We ran r²SCAN+rVV10, from the Fermi surface on AgSr in Pnma and found that its mean plasma frequency is 3.45 eV.
We ran r²SCAN+rVV10, from the Fermi surface on AlGa6Zn in Pm and found that its mean plasma frequency is 5.01 eV.
When PtLaH4 in Immm is calculated with r²SCAN+rVV10, from the Fermi surface, the mean plasma frequency is 3.31 eV.
Measurements on ReO3 (Pm-3m) find a plasma energy of 5.5 eV (by Drude analysis of optical data, on a bulk sample). We ran r²SCAN, from the Fermi surface on cubic ReO3 in Pm-3m and found that its mean plasma frequency is 5.86 eV.